DFT results

| Formula | Space group | Case | Functional | Remark | Result | expt. |
|---|---|---|---|---|---|---|
| ellisite (AsS3Tl3) | - | - | r2SCAN | - | density 6.733 g/cm³; average nearest-neighbor distance 2.596 angstrom; unit-cell edge length a 9.705 angstrom; unit-cell edge length c 7.113 angstrom; average distance from S to the nearest atom 2.259 angstrom | density 7.04 g/cm³ (ellisite, X-ray density, X-ray diffraction), a = 9.571, c = 6.989 Å (single crystal, single-crystal diffraction) |
| BaGaO2F | P4/mmm | - | r²SCAN+rVV10 | - | Hill shear modulus 89.29 GPa; E_VRH 222.8 GPa; single-crystal elastic constant C11 260.3 GPa; single-crystal elastic constant C12 133.7 GPa; single-crystal elastic constant C13 84.45 GPa; single-crystal elastic constant C33 216.2 GPa | - |
| Hf2S3Se5V2 | - | sheet | r2SCAN | doubtful: it includes the strain energy of another functional's geometry | formation energy -1.2 eV/atom | - |
| boron monophosphide | #194 | sheet, 4 ML | rVV10 | - | energy of cleavage 0.4 J/m² | - |
| HfZr2S6 | P-3m1 | (11-20) surface, 4.7 Å film | PBE | - | calculated bandgap 0.4 eV | - |
| α-SnSe | Pnma | sheet, 3 layers | HSE06@PBE | - | calculated E_g (direct) 1.347 eV | bulk SnSe (orthorhombic (GeS-type, Pnma)): smallest direct gap 1.07 eV (single crystal, 20 K, photoreflectance) |
| ordered Hf0.5Ti0.5Se2 | #12 | sheet, 2 ML | LDA | - | workfunction 5.6 eV | - |
| (0001) AlN3Sr3 surface | #176 | 8.0 Å thick layer | PBEsol | - | average nearest-neighbor distance 2.156 angstrom; film thickness t from the outermost nuclear positions 5.544 angstrom; shortest interatomic contact 1.858 angstrom | - |
| Ti4ZnSnN2 | P-6m2 | neutral Zn-on-Sn antisite, 32-atom cell | LDA | - | average outward displacement of the defect's nearest neighbors -0.010 angstrom; largest host-atom relaxation distance 0.029 angstrom | - |
| (001) AuIn2Sn2 surface | #12 | 19.1 Å thick layer | PBE | - | surface energy σ 0.3 J/m² | - |
| CdSiCS | P3m1 | (11-20) surface, 10.0 Å film | HSE06 | - | ionisation energy 5.2 eV | - |
| ScAlN2 | P4/mmm | (110) surface, 8.6 Å film | PBE | - | conduction band minimum below the vacuum level 2.3 eV | - |
| L12 Ni3Fe | Pm-3m | (111) surface, 4.0 Å film | PBEsol | - | net magnetic moment μ 1.2 μB/atom | - |
| CuGa2 | - | (110) film, ~10 Å thick, outermost Ga replaced by Pt | SCAN | - | density of states within about 0.2 eV of the Fermi energy 0.457 states/eV per atom | - |
| (001) PtSn4 surface | #68 | 9.6 Å thick layer | rev-vdW-DF2 | doubtful | density of states within about 0.2 eV of the Fermi energy 0.546 states/eV per atom | - |
| NiSi2Ti | #47 | - | PBEsol | - | unit-cell edge length a 3.500 angstrom; cell length b 3.752 angstrom; unit-cell edge length c 3.785 angstrom | - |
| (10-10) L11 CuNi surface | - | 4.3 Å thick layer | AM05 | doubtful: it includes the strain energy of another functional's geometry | surface energy σ 2.7 J/m² | - |
| S2SeTe3Zn6 | #157 | - | PBEsol | - | harmonic average of the effective mass of holes over crystal directions 0.220 m₀; Hill shear modulus 26.40 GPa; E_VRH 68.86 GPa; highest zone-center phonon frequency of the computed cell 301.3 cm⁻¹; E_mix (ref. Zn2SeTe and Zn2STe, both P3m1) -1.473 meV atom⁻¹ | - |
| Se4TaW | #12 | sheet, 1 monolayer | PBE+D3(BJ) | - | energy of cleavage 0.6 J/m² | - |
| AlCuNi | #44 | - | PBE | - | density of states within about 0.4 eV of the Fermi energy 0.422 states/eV per atom | - |
| K2MgCl4 | I4/mmm | (100) surface, 9.8 Å film | HSE06@PBE | - | calculated bandgap 5.9 eV | - |
| scheelite zirconium orthogermanate | - | - | HSE06@PBE | - | calculated bandgap 6.0 eV | - |
| InN3Sc2 | #11 | - | PET-MAD-S 1.6+D3(BJ) (machine-learned potential) | - | volume 12 Å3/atom | - |
| Al2CoCu | #123 | neutral vacancy on the Cu sublattice (VCu), calculated in a cell of 32 atoms | PBEsol | - | average outward displacement of the defect's nearest neighbors -0.020 angstrom; largest host-atom relaxation distance 0.054 angstrom | - |
| Ga2NP | #156 | - | PBEsol | doubtful: it includes the strain energy of another functional's geometry | E_mix (ref. GaN and GaP, both P63mc) 269.7 meV atom⁻¹ | - |
| ordered MoSe1.5Te0.5 | #8 | sheet, 2 ML | HSE06@PBE | doubtful | ionisation energy 4.7 eV | - |
| MnRh2Pd2In | Pm | Au substituting for Pd (next to 2 In, 3 Mn, 1 Pd and 6 Rh), 12.5% Au | PBEsol | - | density of states within about 0.4 eV of the Fermi energy 0.874 states/eV per atom; spin polarisation near the Fermi level 23.72 %; net spin magnetisation per cell 14.81 μ_B; largest single-site spin moment (m_max) 3.544 μ_B | - |
| copper thiochromite | #141 | Pt substitutional on Cr (PtCr), substitution level 1/8 | LDA | doubtful: it includes the strain energy of another functional's geometry | substitutional energy 0.8 eV | - |
| Cd2SeS | P-4m2 | - | PBEsol+D3(BJ) | - | highest zone-center phonon frequency of the computed cell 286.2 cm⁻¹; E_mix (ref. CdSe and CdS, both F-43m) 5.167 meV atom⁻¹ | - |
| (11-20) NaPSn surface | #186 | 5.9 Å thick layer | TPSS | - | ionisation energy 4.2 eV | - |
| RuCuAl2 | Cmme | (110) surface, 4.3 Å film | PBEsol | - | average nearest-neighbor distance 2.480 angstrom; film thickness t from the outermost nuclear positions 2.405 angstrom; shortest interatomic contact 2.430 angstrom | - |
| (111) fluorite-type cobalt disilicide surface | - | 9.2 Å thick layer | PBEsol | - | workfunction 5.3 eV | CoSi2 (Fm-3m): work function 4.4 eV (approximate mid-value of reported values) |